{"formula": "SnSi4Ge4C", "sg": "Cm", "xc": "GFN1-xTB (tight binding)", "volume per atom [Å³/atom]": 21}
{"formula": "NiCu3", "sg": "Pmmn", "xc": "DFT-PBEsol", "volume per atom [Å³/atom]": 11}
{"formula": "NaBC", "sg": "P-6m2", "xc": "HSEsol", "volume per atom [Å³/atom]": 9}
{"formula": "In8N2As4BiSb", "sg": "Cm", "xc": "DFT (r2SCAN)", "volume per atom [Å³/atom]": 27}
{"formula": "Pt4Ag", "sg": "C2/m", "xc": "r2SCAN+SOC", "volume per atom [Å³/atom]": 16}
{"formula": "LaZnIn", "sg": "C2/m", "xc": "BEEF-vdW", "volume per atom [Å³/atom]": 26}
{"formula": "ScHfPd6", "sg": "P4/mmm", "xc": "SevenNet-0 (machine-learned potential)", "volume per atom [Å³/atom]": 16}
{"formula": "CsKZn2Sb2", "sg": "C2/m", "xc": "DFT (r2SCAN)", "volume per atom [Å³/atom]": 34}
{"formula": "La2GeI2", "sg": "R-3m", "xc": "r2SCAN+D3(BJ)", "volume per atom [Å³/atom]": 38, "experimental value": "volume = 37.51 Å³/atom (diffraction)"}
{"formula": "Sc8FeCu2", "sg": "C2/m", "xc": "DFT-PBEsol", "volume per atom [Å³/atom]": 19}
{"formula": "ZrVAg", "sg": "P4/nmm", "xc": "DFT-PBEsol", "volume per atom [Å³/atom]": 17}
{"formula": "MgY2Ag", "sg": "P4/mmm", "xc": "DFT (r2SCAN)", "volume per atom [Å³/atom]": 26}
{"formula": "YCo5", "sg": "P6/mmm", "xc": "MACE-MPA-0 (machine-learned potential)", "volume per atom [Å³/atom]": 14, "experimental value": "volume = 13.88 Å³/atom (diffraction)"}
{"formula": "CaYO2Cl", "sg": "C2/m", "xc": "SevenNet-l3i5 (machine-learned potential)", "volume per atom [Å³/atom]": 19}
{"formula": "MgPt4Ni3Pd", "sg": "Fmm2", "xc": "DFT-PBEsol", "volume per atom [Å³/atom]": 14}
{"formula": "V2Rh2In", "sg": "I4/mmm", "xc": "hybrid DFT (HSE06)", "volume per atom [Å³/atom]": 15}
{"formula": "WFe5Al4", "sg": "P4/mmm", "xc": "DFT (r2SCAN)", "remark": "doubtful: it relaxed to a cell whose proportions differ from the given one's by over 8%", "volume per atom [Å³/atom]": 13}
{"formula": "La6NbO12", "sg": "R-3", "xc": "DFT (r2SCAN)", "volume per atom [Å³/atom]": 16}
{"formula": "UCuPO", "sg": "P4/nmm", "xc": "MACE-MPA-0 (machine-learned potential)", "volume per atom [Å³/atom]": 15, "experimental value": "volume = 14.70 Å³/atom (153 K, diffraction)"}
{"formula": "ordered Ga0.75Al0.25N", "sg": "Cm", "xc": "PET-OMat-S (machine-learned potential)", "volume per atom [Å³/atom]": 11}
{"formula": "Ag2FeSnSe4", "sg": "Pmn21", "xc": "PET-OMat-S (machine-learned potential)", "remark": "not the ground state", "volume per atom [Å³/atom]": 27}
{"formula": "Ca2ZnNBi", "sg": "P4/mmm", "xc": "DFT-PBEsol", "volume per atom [Å³/atom]": 20}
{"formula": "VMo8", "sg": "I4/mmm", "xc": "DFT-PBEsol", "volume per atom [Å³/atom]": 15}
{"formula": "Cd2Zn4S2Te3Se", "sg": "Cm", "xc": "Stillinger-Weber (force field)", "volume per atom [Å³/atom]": 26}
{"formula": "Ni2SnSb", "sg": "Pmmn", "xc": "DFT-PBEsol", "volume per atom [Å³/atom]": 17}
{"formula": "LaIrGeN", "sg": "P4/nmm", "xc": "DFT-PBEsol", "volume per atom [Å³/atom]": 17}
{"formula": "MgAs3P", "sg": "Pc", "xc": "DFT (r2SCAN)", "volume per atom [Å³/atom]": 22}
{"formula": "SrCa3Al4O10", "sg": "P1", "xc": "DFT (r2SCAN)", "volume per atom [Å³/atom]": 12}
{"formula": "Zr2SiGeO8", "sg": "I-4m2", "xc": "DFT-PBEsol", "volume per atom [Å³/atom]": 11}
{"formula": "Lu8CNO6", "sg": "Fm-3m", "xc": "MACE-MPA-0 (machine-learned potential)", "volume per atom [Å³/atom]": 13}
{"formula": "tetragonal AIS", "xc": "DFT-PBEsol", "volume per atom [Å³/atom]": 24, "experimental value": "volume = 24.16 Å³/atom (diffraction)"}
{"formula": "La2Pd2Sn", "sg": "P4/mbm", "xc": "PET-MAD-S 1.6 (machine-learned potential)", "volume per atom [Å³/atom]": 25}